Task: estimate the GGA-PBEsol result for monoclinic NbO14TaY6 (space group C2/m).
Answer: density ρ 6.014 g/cm^3, average nearest-neighbour interatomic distance 2.084 Å, unit-cell parameter a 10.42 Å, lattice parameter b 7.349 Å, unit cell dimension c 7.435 Å and ∠(a, c) of the conventional cell 90.02 °

Task: estimate the GGA-PBE result for the (010) facet of orthorhombic MoNb (space group Cmmm) (18.2 Å thin film).
Answer: average DOS within approximately ±0.2 eV of the Fermi level 0.759 states/eV per atom

Task: estimate the r2SCAN+rVV10 result for monoclinic SSe2TeW2 (space group Pm).
Answer: average distance d_avg from S to the 3 nearest atoms 2.432 Å and average distance d_avg from Te to the 3 nearest atoms 2.713 Å

Task: estimate the r2SCAN+D3(BJ) result for a 2D sheet of trigonal ordered GaTe0.5Se0.5 (space group P3m1) (3 layers thick) (remark: doubtful).
Answer: valence band maximum below the vacuum level 5.43 eV

Q: What does GGA-PBE give for the (100) facet of orthorhombic GeSiTaTi (space group Pmmn) (7.2 Å thin film)?
A: The electron work function is 4.02 eV.

Task: estimate the DFT-LDA result for the (100) facet of tetragonal Cu2Ge2Y (space group I4/mmm) (8.0 Å thin film).
Answer: electron work function 4.43 eV

Task: estimate the RPBE result for a neutral native oxygen interstitial (O(i)) in β-lutetium disilicate (33-atom supercell, referenced to the pure elements) (remark: doubtful: it includes the strain energy of another functional's geometry).
Answer: defect formation energy 2.10 eV

As measured, ScAlO3 (GdFeO3-type perovskite, Pnma) has a bulk modulus of 218 GPa (isothermal, from high-pressure compression).
Task: estimate the GGA-PBEsol result for ScAlO3 (space group R3c).
Answer: B_0 191 GPa

Q: What does r²SCAN give for orthorhombic Cl8CsK3Pd2 (space group Fmmm)?
A: The calculated E_gap is 1.91 eV.

Task: estimate the PET-OMat-S (machine-learned potential) result for a neutral Ti vacancy in TiSnS3Te (space group P3m1) (24-atom cell, from the pure elements) (remark: doubtful: it includes the strain energy of another functional's geometry).
Answer: defect formation energy 3.67 eV

In the lab, bulk CdSe (sphalerite, F-43m) shows a band gap of 1.7 eV (300 K, direct).
Task: estimate the DFT-LDA result for the (110) facet of sphalerite-type cadmium(II) selenide (8.8 Å thin film).
Answer: calculated E_gap 1.20 eV

Task: estimate the GGA-PBEsol result for Pt2GeSi (space group P4mm).
Answer: unit-cell parameter a 3.468 Å, unit cell dimension c 5.011 Å, density ρ 13.52 g/cm^3, average nearest-neighbour interatomic distance 2.482 Å and minimum nearest-neighbour distance 2.466 Å

Task: estimate the GGA-PBEsol result for orthorhombic Co3NiSi8 (space group Cmmm).
Answer: unit-cell parameter a 7.515 Å, lattice parameter b 10.65 Å and unit cell dimension c 3.762 Å

Q: What does GGA-PBEsol give for trigonal Al2AsGa3InN5 (space group P3)?
A: The hole effective mass (harmonic mean over directions) is 0.693 m_e, the Hill-averaged shear modulus G_H is 80.90 GPa, the VRH Young's modulus is 206.3 GPa, the highest Gamma-point phonon wavenumber of the calculated cell is 636.2 cm⁻¹, the ΔE_mix vs. P31m Al2InGa3As6 and P31m Al2InGa3N6 is 107.2 meV per atom and the ν_H is 0.275.

When In0.5Al0.5N (alloy, wurtzite, P63mc) is measured, the optical gap is 2.56 eV (film, sputtered on sapphire, degenerate n-type 10^20-10^21 cm-3, Burstein-Moss shifted).
Task: estimate the HSE06@PBE result for trigonal ordered In0.5Al0.5N (space group P3m1).
Answer: calculated max. energy gap near E_F 2.058 eV and calculated HOMO-LUMO gap 2.058 eV

Measurements on CuI (F-43m) find a band gap of 3.1 eV (approximate value).
Q: What does r²SCAN give for marshite (copper monoiodide)?
A: The calculated smallest direct gap is 1.669 eV.

In the lab, O3TiY (Pnma) shows an ordered moment of 0.753 μB (for Ti, 2 K, neutron powder diffraction).
Task: estimate the GGA-PBE result for GdFeO3-type O3TiY.
Answer: average DOS within approximately ±0.4 eV of the Fermi level 0.383 states/eV per atom, spin polarisation near the Fermi level 78.06 % and maximum spin magnetic moment on a single atom 0.633 μ_B

Q: What does GGA-PBEsol give for the (100) facet of tetragonal Ge2Ru2Th (space group I4/mmm) (6.4 Å thin film)?
A: The electron work function is 4.21 eV.

Q: What does SevenNet-0 (machine-learned potential) give for nitrogen-site fluorine (FN) in hexagonal hafnium(III) nitride (space group P63/mmc) (-3% biaxial strain in the (0001) plane, 1/18 doping)?
A: The substitutional energy is 0.25 eV.

Q: What does mBJ give for LuBiV2O8 (space group I-4) (remark: doubtful)?
A: The hole effective mass (harmonic mean over directions) is 3.784 m_e.

Task: estimate the GGA-PBEsol result for hexagonal AuScSi (space group P-6m2).
Answer: average DOS within approximately ±0.4 eV of the Fermi level 0.370 states/eV per atom

Q: What does GGA-PBEsol give for the (001) surface of NiB (space group Cmcm) (8.9 Å film)?
A: The surface energy γ is 2.81 J/m².

Q: What does GGA-PBEsol give for tetragonal B2La3N3Ni2 (space group I4/mmm)?
A: The average DOS within approximately ±0.2 eV of the Fermi level is 0.379 states/eV per atom.

Q: What does DFT-LDA give for the (100) surface of ScInO3 (space group C2/m) (5.8 Å film)?
A: The EA is 4.47 eV.